DFT results

[r2SCAN] Ca2CuN2Ni (P4_2/mnm): energy of formation = -0.7 eV/atom
[HSE06] Hf5Mg2O12 (P1): computed band gap = 6.1 eV
[HSEsol] Br5KSn2 (I4/mcm): volume = 31 Å³/atom
[HSE06] Ge4K4Ni (I-4): computed least direct gap = 0.43 eV
[PBE+U+D3] NiO8Re2 (P-3m1): electronic permittivity = 3.08, lowest optical vibration at Γ = -14 cm⁻¹, highest vibration at Γ, with the longitudinal shift = 1022 cm⁻¹
[the learned potential PET-MAD, at its own relaxed structure and not DFT's] CaH2O2 (Pmn2_1): volume, as a learned potential alone relaxes it = 10.39 Å³ per atom, formation energy, as a learned potential alone relaxes it = -1.981 eV per atom, energy above rivals, as a learned potential alone relaxes it = 41 meV per atom
[r2SCAN] BiRhSe (P213): volume = 21 Å³/atom
[r2SCAN+U] CrHoO6Te (P-31c): shear modulus = 84 GPa, Young's modulus = 216 GPa
[PBE] D019 InTi3: net moment = 0.0 μB/atom
[r2SCAN] Nb2Rh6B (P4/mmm): density = 10.81 g/cm³, cohesive energy = 6.25 eV/atom, states at Fermi level = 0.554 per eV per atom
[r2SCAN+U] Cl6MnPdTl2 (P4/mbm): density = 5.27 g/cm³, energy above competing phases = 13 meV/atom
[HSE06] C2NaO6Y (P-31c): computed band gap = 6.2 eV
[r2SCAN+rVV10] RbBa4Sb3O (I4/mcm): energy of formation = -1.6 eV/atom
[r2SCAN] CaPtSi (P2_13): volume = 21 Å³/atom
[r2SCAN+rVV10] AgBaP (P-6m2): volume = 26 Å³/atom; vs measured: AgBaP (P63/mmc): volume 25.76 Å³/atom (diffraction)
[PBE] orthorhombic SnTi3: volume = 18 Å³/atom
[PBE] CuS6TaW2 (P6_3/mcm): density = 7.67 g/cm³, energy above competing phases = 61 meV/atom, cohesive energy = 5.45 eV/atom
[r2SCAN] As9Cu3Ge3Si5 (Pmm2): net moment = 0.0 μB/atom
[r2SCAN+rVV10] CuGdI5K (C2/c): density = 4.67 g/cm³, energy above competing phases = 56 meV/atom, cohesive energy = 3.30 eV/atom
[HSE06] CuKSe3Ti (Cmcm): computed band gap = 0.2 eV
[r2SCAN] Be2Ga2LuSc (P3m1): net moment = 0.0 μB/atom
[r2SCAN] AgPb2Se4Y (Cmmm): volume = 27 Å³/atom
[r2SCAN] AsFeMn3Se3 (Cm): density = 4.62 g/cm³, energy above competing phases = 135 meV/atom, cohesive energy = 3.70 eV/atom
[r2SCAN+rVV10] BiCs2SbSe4 (P2_1): net moment = 0.0 μB/atom
[vdW-DF3-opt2] LaTe6Th (Amm2): computed band gap = 0.0 eV
[r2SCAN+rVV10] CuPt-ordered AsIn2Sb: net moment = 0.0 μB/atom
[HSEsol] LiNaSnTe2 (P4/nmm): computed band gap = 1.0 eV
[the RPA on formation and cohesion (on PBEsol's orbitals)] PtScSi (Pnma): formation energy by the RPA = -1.20 eV per atom
[r2SCAN] BF4K (P4/n): volume = 13 Å³/atom; vs measured: BF4K (Pnma): volume 13.97 Å³/atom (diffraction)
[PBE] In3Sc5 (P6_3/mcm): density = 4.90 g/cm³, energy above competing phases = 39 meV/atom, cohesive energy = 3.80 eV/atom, states at Fermi level = 1.31 per eV per atom
[r2SCAN] wurtz-stannite Cu2FeS4Si: volume = 18 Å³/atom
[PBE] alpha-MgO4S: energy of formation = -1.9 eV/atom; vs measured: formation enthalpy -1284.9 kJ/mol, or -2.2195 eV/atom (298 K)